DFT results

C1b MnPtSb | PET-OMat-S (machine-learned potential) | atomic volume: 20.1 Å³ per atom; vs lab value: volume 19.81 Å³/atom (diffraction)
PtCdPb (P4/nmm), (100) surface, 7.1 Å film | DFT (PBE) (remark: doubtful: the k-mesh, or the interpolation on it, may be too coarse) | density of states at the Fermi level: 0.500 states/eV per atom
KCaCO3F (P-6m2), (11-20) surface, 10.3 Å film | DFT (PBE) | conduction band minimum below the vacuum level: 1.71 eV
TaNi3 (Pmmn) | SevenNet-l3i5 (machine-learned potential) | atomic volume: 12.3 Å³ per atom; vs lab value: volume 12.22 Å³/atom (diffraction)
lead cadmium telluride (PbCdTe2) (R-3m, #166), (11-20) surface, 4.4 Å slab | optB86b-vdW (remark: doubtful: it includes the strain energy of another functional's geometry) | surface formation energy: 0.31 J m⁻²
Ru2Pt5Ge2Si2 (P3m1, #156) | MACE-MPA-0 (machine-learned potential) | atomic volume: 15.7 Å³ per atom
barium strontium zirconium oxide (BaSrZr2O6) (I-42m, #121), (100) surface, 11.8 Å slab | DFT (PBE) | conduction band minimum below the vacuum level: 2.22 eV
gallium nitride (GaN), (10-10) surface, 11.2 Å slab | HSE06@PBE | conduction band minimum below the vacuum level: 3.90 eV; vs lab value: electron affinity 4.06 eV ((10-10) face, scanning tunnelling spectroscopy in vacuum)
zirconium aluminum nitride (Zr2AlN) (P63/mmc, #194), phosphorus substituting for nitrogen (PN), 1/8 substitution | DFT-LDA | average DOS within approximately ±0.4 eV of the Fermi level: 0.380 states/eV per atom
Mo2S3Te, 2D form | HSE06 hybrid DFT | VBM depth below vacuum: 5.87 eV
LiInOTe (Pmm2, #25) | DFT-LDA | average DOS within approximately ±0.4 eV of the Fermi level: 0.202 states/eV per atom
δ-Pd2Al3 (0001) surface, 5.2 Å slab | r2SCAN meta-GGA | vacuum work function: 4.61 eV
vanadium chromium arsenide (VCrAs2) (Pmc21, #26), phosphorus substituting for arsenic (P_{As}) (next to 2 As, 2 Cr and 4 V), 12.5% P doping | r2SCAN meta-GGA | average DOS within approximately ±0.4 eV of the Fermi level: 0.729 states/eV per atom
Cd6Zn3HgSe2Te8 (C2, #5) | r2SCAN meta-GGA | ΔE_f: -0.55 eV/atom
Na3N (P6/mmm), C substituting for N, 1 in 8 | DFT (PBEsol) | energy of substitution: 3.24 eV
tungsten molybdenum silicide (WMoSi4) (Cmme, #67), (110) surface, 3.9 Å slab | WC (remark: doubtful: it includes the strain energy of another functional's geometry) | surface formation energy: 2.85 J m⁻²
BiSb3Te6 (Pm) | PBE+D3(BJ) | average layer spacing d_avg: 9.994 Å
Pt4SeS7 (P3m1, #156), 2D form, 1-layer | DFT-LDA (remark: doubtful) | conduction band minimum below the vacuum level: 4.56 eV
GeSi3 (P2/m) | DFT (PBEsol) | unit cell dimension a: 6.378 Å | unit-cell parameter b: 3.868 Å | lattice constant c: 6.678 Å | D_calc: 3.163 g/cm³ | average nearest-neighbour interatomic distance: 2.356 Å | conventional-cell β: 90.01 deg
3R-WS2 (R3m, #160), 2D form, 3 layers thick | DFT (PBEsol) | hole effective mass (harmonic mean over directions): 0.794 m_e
2H-SnS2 (P-3m1), sheet, 4 layers | PBE+D3(BJ) | VBM depth below vacuum: 6.62 eV; vs lab value: SnS2 (P-3m1): ionisation energy 6.54 eV
scandium aluminum nitride (ScAlN2) (P4/mmm, #123), (110) surface, 6.5 Å slab | DFT (PBE) | surface formation energy: 1.02 J m⁻²
Sn2Si3C2Ge3 (P1), Ga substituting for Sn (site 1 of 2), 1 in 6 | DFT (PBE) | energy of substitution: -0.70 eV
Rh (Fm-3m), (110) surface, 10.7 Å film | DFT (PBE) (remark: doubtful: it includes the strain energy of another functional's geometry) | surface formation energy: 2.51 J m⁻²
tungsten molybdenum oxide (WMoO6) (Pmn21, #31), 2D form, 2 layers thick | r2SCAN meta-GGA | conduction-band effective mass: 0.52 m_e
BiSbSeTe2 (R3m, #160) | PET-MAD-S 1.6+D3(BJ) (machine-learned potential) | G_H: 17.25 GPa | E_VRH: 43.91 GPa | single-crystal elastic constant C11: 65.40 GPa | single-crystal elastic constant C12: 20.85 GPa | single-crystal elastic constant C13: 22.15 GPa | single-crystal elastic constant C33: 38.25 GPa
intermetallic W2Mo5 (001) surface (C2/m, #12), 5.2 Å slab | r²SCAN+SOC | average DOS within approximately ±0.2 eV of the Fermi level: 1.161 states/eV per atom
sodium lithium aluminum oxide (NaLiAl2O4) (C2/m, #12), (010) surface, 4.3 Å slab | HSE06@PBE | conduction band minimum below the vacuum level: 2.20 eV
intermetallic WCuAl4 (110) surface (Cmme, #67), 4.5 Å slab | r²SCAN+SOC | average DOS within approximately ±0.2 eV of the Fermi level: 0.533 states/eV per atom
pyrite CoS2 | r2SCAN meta-GGA | average DOS within approximately ±0.4 eV of the Fermi level: 0.334 states/eV per atom | spin polarization around the Fermi energy: 91.16 % | maximum local spin moment: 0.940 Bohr magnetons; vs lab value: ordered moment 0.882 μB (pyrite type, single crystal, for Co, 20 K, unpolarised neutron diffraction)
TiSiC2 (P63mc, #186), neutral vacant carbon site (VC) (next to 3 Si and 1 Ti), 32-atom host supercell | DFT (PBE) (remark: doubtful: the moment doesn't fit the electron count, so bands are partly filled on this k-mesh) | net spin magnetic moment per cell: 0.625 Bohr magnetons | maximum local spin moment: 0.088 Bohr magnetons
Bi4S3Te3 (Cm, #8) | DFT (PBEsol) (remark: doubtful) | conduction-band effective mass: 0.40 m_e